{"formula": "RuBi2", "sg": "Pnnm", "xc": "r²SCAN+rVV10+SOC", "atomic volume [Å^3/atom]": 24}
{"formula": "AgBiF4", "sg": "I4_1md", "xc": "DFT-PBEsol", "atomic volume [Å^3/atom]": 18}
{"formula": "Co2Ga4Zr3", "sg": "C2/m", "xc": "DFT-PBEsol", "atomic volume [Å^3/atom]": 16}
{"formula": "Cu3NiO14V4", "sg": "P1", "xc": "DFT-PBEsol", "remark": "doubtful: the cell isn't fully relaxed", "atomic volume [Å^3/atom]": 13}
{"formula": "Cs4H3Br", "sg": "Pmmm", "xc": "DFT (LDA)", "atomic volume [Å^3/atom]": 34}
{"formula": "Rh3S8", "sg": "R-3", "xc": "DFT (r2SCAN)", "remark": "doubtful", "atomic volume [Å^3/atom]": 17}
{"formula": "AgKSe", "sg": "P4/nmm", "xc": "DFT-PBEsol", "atomic volume [Å^3/atom]": 25, "experiment": "volume 25.84 Å³/atom (diffraction)"}
{"formula": "Y3PdCu2", "sg": "P4/mmm", "xc": "PET-OMat-S (machine-learned potential)", "atomic volume [Å^3/atom]": 21}
{"formula": "CNb", "sg": "Amm2", "xc": "SevenNet-0 (machine-learned potential)", "atomic volume [Å^3/atom]": 12, "experiment": "CNb (Fm-3m): volume 11.16 Å³/atom (diffraction)"}
{"formula": "Al3Hf3Pd2", "sg": "P-62m", "xc": "DFT (r2SCAN)", "atomic volume [Å^3/atom]": 18}
{"formula": "BeSe2Zn", "sg": "Pmn2_1", "xc": "PET-MAD-S 1.6 (machine-learned potential)", "atomic volume [Å^3/atom]": 20}
{"formula": "MnAu3", "sg": "P63/mmc", "xc": "SevenNet-l3i5 (machine-learned potential)", "remark": "not the ground state", "atomic volume [Å^3/atom]": 17}
{"formula": "Fe4TiZn40Zr", "sg": "F-43m", "xc": "WC", "atomic volume [Å^3/atom]": 14}
{"formula": "Mo4V3", "sg": "I4/mmm", "xc": "DFT (r2SCAN)", "atomic volume [Å^3/atom]": 14}
{"formula": "FeGe4Mn4Ni3", "sg": "Imm2", "xc": "SevenNet-0 (machine-learned potential)", "atomic volume [Å^3/atom]": 13}
{"formula": "S3Sr", "sg": "Aea2", "xc": "MACE-MPA-0 (machine-learned potential)", "atomic volume [Å^3/atom]": 26}
{"formula": "Al2GaInO6", "sg": "C2/c", "xc": "DFT (r2SCAN)", "atomic volume [Å^3/atom]": 12}
{"formula": "Ge2SeSn2Te3", "sg": "Pm", "xc": "r²SCAN+rVV10", "atomic volume [Å^3/atom]": 29}
{"formula": "Cd4STe4Zn", "sg": "R3m", "xc": "Stillinger-Weber (force field)", "atomic volume [Å^3/atom]": 31}
{"formula": "PtTi4Zn", "sg": "P4/mmm", "xc": "DFT (r2SCAN)", "atomic volume [Å^3/atom]": 16}
{"formula": "C3Hf4Lu2N3", "sg": "P2/m", "xc": "SevenNet-l3i5 (machine-learned potential)", "atomic volume [Å^3/atom]": 13}
{"formula": "Br2NbS2", "sg": "C2/m", "xc": "HSE06+D3", "atomic volume [Å^3/atom]": 25}
{"formula": "ordered Zr0.5Ti1.5N", "sg": "Amm2", "xc": "DFT (r2SCAN)", "atomic volume [Å^3/atom]": 13}
{"formula": "Bi2CTi6", "sg": "I4/mmm", "xc": "MACE-MPA-0 (machine-learned potential)", "remark": "doubtful: it relaxed to a cell whose proportions differ from the given one's by over 8%", "atomic volume [Å^3/atom]": 17}